Simulation summary

NiFe2Se4 (space group C2/m) was studied in r2SCAN meta-GGA, where its total magnetic moment per atom equals 0.00 μB/atom.
FeNbTe3 (space group P21/m) was studied in r2SCAN+rVV10, where its total magnetic moment per atom equals 0.00 μB/atom.
Within r2SCAN meta-GGA, melilite-type Eu$_{2}$MgSi$_{2}$O$_{7}$ is found to have a total magnetic moment per atom of 1.17 μB/atom. Experiment gives Eu2MgSi2O7 (P-421m) a saturation moment per atom of 1.1 μB (powder, M(H) up to 9 T at 1.8 K).
Li$_{2}$Fe$_{3}$SnO$_{8}$ (space group Cc) was studied in r2SCAN+U, where its total magnetic moment per atom equals 0.29 μB/atom.